Calculated properties

niobium digermanide (space group P6222, hexagonal), (0001) slab, 9.1 Å thick film by PBE+rVV10L => density of states within about 0.2 eV of the Fermi level 0.875 states/eV per atom
CaLi2 (space group I41/amd, tetragonal) by r²SCAN+D3(BJ) => computed band gap 0.0 eV
ordered Sb2Se0.75S2.25 (space group Pm, monoclinic) by SevenNet-0+D3(BJ) (machine-learned potential) => volume 24 Å³ per atom
Ca2Mn3O8 (space group C2/m), Sb substituting for Mn (site 2 of 2), 1 in 6 by HSE06 hybrid DFT => computed widest gap near the Fermi level 1.000 eV, computed gap between filled and empty levels 0.627 eV, net spin moment of the cell 14 μB, largest spin moment on one atom 2.996 μB
Si2CGe (space group R3m, rhombohedral), (11-20) slab, 3.5 Å thick film by revPBE (remark: doubtful: it includes the strain energy of another functional's geometry) => surface energy 0.7 J/m²
V2SbTeS (space group P21/m) by GGA-PBEsol => density of states within about 0.2 eV of the Fermi level 0.568 states/eV per atom
ordered Zr0.5Ti0.5Se2, atomically thin sheet by GGA-PBEsol => ionization potential 5.4 eV
TiTaO4 (space group Cmmm, orthorhombic), (010) slab, 10.1 Å thick film by r²SCAN+rVV10 => density of states within about 0.2 eV of the Fermi level 0.347 states/eV per atom, spin polarisation near the Fermi level 88.06 %, largest spin moment on one atom 0.625 μB
β-silicon nitride (space group P63/m, hexagonal), (0001) slab, 4.4 Å thick film by GGA-PBEsol (remark: doubtful: it includes the strain energy of another functional's geometry) => surface energy 3.0 J/m² [experiment: Si3N4 (phase not stated): mean surface energy = 1.8 J/m² (powder, clean, not oxidised)]
InAl2P3 (space group Cmc21, orthorhombic) by HSE06@PBE => computed smallest direct gap 2.650 eV
beta-tin, (101) slab, 11.3 Å thick film by GGA-PBEsol (remark: doubtful: it includes the strain energy of another functional's geometry) => surface energy 0.5 J/m² [experiment: Sn (I41/amd): mean surface energy = 0.68 J/m² (at the melting point)]
CoNiGeSi (space group Pmn21, orthorhombic), (010) slab, 16.0 Å thick film by r2SCAN meta-GGA => work function 4.8 eV
Ga2S2Te (space group I41md, tetragonal), Pb_Ga, sublattice concentration 1/12 by r2SCAN meta-GGA => net spin moment of the cell 1 μB, largest spin moment on one atom 0.205 μB
2H-tungsten diselenide, neutral H_i, (0001)-oriented, in-plane biaxial strain of +0.8%, supercell size 24 atoms by PBE+D3(BJ) => largest shift of a host atom 0.087 Å
InAl3As3P (space group Cm) by GGA-PBEsol => highest zone-centre vibration of the computed cell 409.6 cm⁻¹, energy of mixing from InAl3P4 and InAl3As4 in the I-42m structure 2.783 meV/atom
KSnAs (space group P63mc) by rev-vdW-DF2 => volume 32 Å³ per atom [experiment: volume = 31.13 Å³/atom (diffraction)]